Calculated properties

Q: What does PET-MAD-S 1.6 (machine-learned potential) give for the (010) face of Cu2SiSe3 [Imm2, orthorhombic] (thickness t = 11.5 Å)?
A: The surface energy is 0.25 J/m2.

Q: What does DFT-HSE06 give for Ca substituting for Ti in C15 TiCo2 [Fd-3m] (1 in 8)?
A: The density of states within about 0.4 eV of the Fermi level is 0.818 states/eV per atom.

Q: What does DFT-r2SCAN give for Va_O[0] (1-fold site) in ZnV2O6 [Amm2, orthorhombic] (36-atom host supercell)?
A: The mean outward shift of the defect site's first shell of neighbours is 0.713 Å and the largest shift of a host atom is 0.713 Å.

Q: What does MS-PBEl give for the (100) face of CaY3Zr2N6 [C2/m, monoclinic] (thickness t = 21.3 Å)?
A: The work function is 2.32 eV.

Q: What does DFT-r2SCAN give for the (001) face of In2HfCl2Br4 [C2/m, monoclinic] (thickness t = 11.9 Å)?
A: The ionization energy is 6.64 eV.

Q: What does PET-OMat-S (machine-learned potential) give for ordered Sn0.5GeSi3.5C [Cm, monoclinic]?
A: The longitudinal speed of sound in a polycrystal is 6.604 km/s, the transverse speed of sound in a polycrystal is 3.799 km/s and the elastic Debye temperature is 480.3 K.

Q: What does evGW@r2SCAN give for Ga substituting for Mg in MgTe [F-43m] (1 in 16)?
A: The computed widest gap near the Fermi level is 2.023 eV and the computed gap between filled and empty levels is 1.095 eV.
Experiment gives undoped MgTe (F-43m) a band gap of 3.6 eV.

Q: What does MS2 give for LiFeTi2O6 [R3, rhombohedral] (remark: not the ground state)?
A: The computed band gap is 1.59 eV.

Q: What does PBEsol+U give for BaPbCr2O8 [I-4] (remark: doubtful: it includes the strain energy of another functional's geometry)?
A: The energy of mixing from BaCrO4 and PbCrO4 in the I41/a structure is 6.828 meV/atom.

Q: What does DFT-HSE06 give for Va_Te[0] (next to 3 Mg and 1 Zn) in MgZn2Se2Te [P3m1, trigonal] (vs. pure elements, 48 atoms/cell)?
A: The formation energy is 2.94 eV.

Task: estimate the DFT-PBEsol result for the (110) face of Ba2ZnIn [Fm-3m, cubic] (thickness t = 5.8 Å).
Answer: work function 2.50 eV

Task: estimate the HSE06+D3(BJ) result for Va_I[0] (site 2 of 2) in SnI2O6F2 [P2_1, monoclinic] (44-atom host supercell).
Answer: computed gap between filled and empty levels 3.211 eV, net spin moment of the cell 1 μB and largest spin moment on one atom 0.347 μB

Q: What does HISS give for NiPbF6 [R-3, rhombohedral]?
A: The computed widest gap near the Fermi level is 4.669 eV, the computed gap between filled and empty levels is 4.669 eV and the largest spin moment on one atom is 1.822 μB.

Task: estimate the DFT-PBEsol result for In_Al in Pu3Al [P4mm, tetragonal] (1 of 8 replaced).
Answer: density of states within about 0.4 eV of the Fermi level 2.473 states/eV per atom, spin polarisation near the Fermi level -0.45 %, net spin moment of the cell 0.170 μB and largest spin moment on one atom 3.749 μB

Q: What does DFT-HSE06 give for NbV6Mo2 [C2/m]?
A: The density of states within about 0.2 eV of the Fermi level is 0.957 states/eV per atom.

Q: What does DFT-r2SCAN give for Nb3V8Ru [R3m, rhombohedral]?
A: The density of states within about 0.4 eV of the Fermi level is 0.801 states/eV per atom.

Task: estimate the DFT-PBEsol result for a (001) surface slab of MoNi2 (~8 Å slab cut parallel to {0001} of the hexagonal parent structure, with Cu occupying the outermost Ni sites).
Answer: density of states within about 0.2 eV of the Fermi level 0.567 states/eV per atom

Q: What does DFT-r2SCAN give for Na_Sr in SrFe2OSe2 [Pmmn, orthorhombic] (1 of 4 replaced) (remark: not the ground state)?
A: The substitution energy is 2.45 eV.

Q: What does DFT-PBEsol give for a neutral Ba interstitial in Ba3In2O5Se [P4/mmm] (33-atom cell)?
A: The largest shift of a host atom is 1.174 Å.

Task: estimate the DFT-PBEsol result for the (010) surface of ZrMoGe [Pnma] (5.3 Å film).
Answer: surface energy 2.54 J/m2

Task: estimate the DFT-HSE06 result for Si_N in La5NO2S4 [P-1, triclinic] (1 of 4 replaced).
Answer: computed widest gap near the Fermi level 0.899 eV, computed gap between filled and empty levels 0.818 eV, net spin moment of the cell 1 μB and largest spin moment on one atom 0.395 μB

Q: What does DFT-r2SCAN give for Va_Zn[0] in ordered ZnIn1.5Al0.5O4 [R-3m, rhombohedral] (28-atom host supercell)?
A: The net spin moment of the cell is 2 μB and the largest spin moment on one atom is 0.577 μB.

Q: What does LDA+U give for the (100) face of ordered Zr0.5Ti0.5O2 [P-42_1m, tetragonal] (thickness t = 7.1 Å)?
A: The ionization energy is 7.66 eV.

Task: estimate the MACE-MPA-0 (machine-learned potential) result for YRhPO [P4/nmm, tetragonal].
Answer: lowest optical phonon at the zone centre (negative if imaginary) 42.98 cm⁻¹